First-principles data

Al3 Ni1 Pt1 Rh1 (P4mm, No. 99); DFT (r2SCAN); density of states within about 0.4 eV of the Fermi energy: 0.379 states/eV per atom; energy per atom referenced to the I4/mmm atomic arrangement: 7.690 meV atom⁻¹
C12H12N2Te2 (P-1, No. 2); HSE06+D3(BJ); average volume per atom: 11.2 Å3/atom; vs expt.: volume = 11.63 Å³/atom (93 K, diffraction)
Mn2Co2Ni5 (C2/m); MACE-MPA-0 (machine-learned potential); average volume per atom: 11.4 Å3/atom
MoSn3S6Se2 (C2/m); SCAN+rVV10; density of states within about 0.4 eV of the Fermi energy: 0.465 states/eV per atom
Fe4 Ge2 Ir1 Ni1 (P-4m2, No. 115); MACE-MPA-0 (machine-learned potential) (remark: doubtful: it relaxed to a cell whose proportions differ from the given one's by over 8%); average volume per atom: 12.6 Å3/atom
GeSe (P63/mmc), +2.4% biaxial strain in the (10-10) plane; DFT-PBEsol; average volume per atom: 22.1 Å3/atom; vs expt.: unstrained GeSe (Pnma): volume = 22.91 Å³/atom (diffraction)
PtPd2Au (P4/mmm), +1% biaxial strain in the (001) plane; hybrid DFT (HSE06) (remark: doubtful); strain energy E_s: 1.626 meV atom⁻¹
Cd1 Hg1 Se1 Te4 Zn3 (Pm, No. 6), uniaxial strain ∥ [010]: -1.5%; SevenNet-l3i5 (machine-learned potential); average volume per atom: 30.9 Å3/atom
Ba2 O8 Si3 (P21, No. 4); PBEsol+D3(BJ); electron band mass: 0.44 m_e
Ge1 P1 S1 (C2/m, No. 12); r2SCAN+rVV10; calculated energy band gap: 0.00 eV
La2AuHgSi2 (P-6m2); DFT-PBEsol; heat of formation: -0.74 eV atom⁻¹
TiO2(H); DFT-PBEsol; electron band mass: 1.57 m_e; vs expt.: TiO2 (anatase, I41/amd): electron mass = 1 m_e (smallest effective mass, slightly oxygen-deficient)